Crystal; Symmetry; System; Theory; Remark; Result; experimental value
A15 AuNb3; -; -; PET-MAD-S 1.6 (machine-learned potential); -; volume per atom 17.8 Å^3/atom; volume 17.66 Å³/atom (diffraction)
(111) L12 Au3Ni surface; #221; slab thickness = 4.6 Å; PBEsol; -; surface formation energy 1.17 J/m^2; -
NbS2Se2W; #6; phosphorus on the sulfur site (site 1 of 4), 25% P doping; LDA; doubtful: the cells may differ in a second way, such as a distortion that only some of them made, so their differences needn't come from the stated change; DOS near E_F (about ±0.4 eV) 0.491 states/eV per atom; -
Ni-Cu compound NiCu5; #12; (100) facet, slab thickness = 8.2 Å; r2SCAN+rVV10; -; DOS near E_F (about ±0.2 eV) 0.431 states/eV per atom; -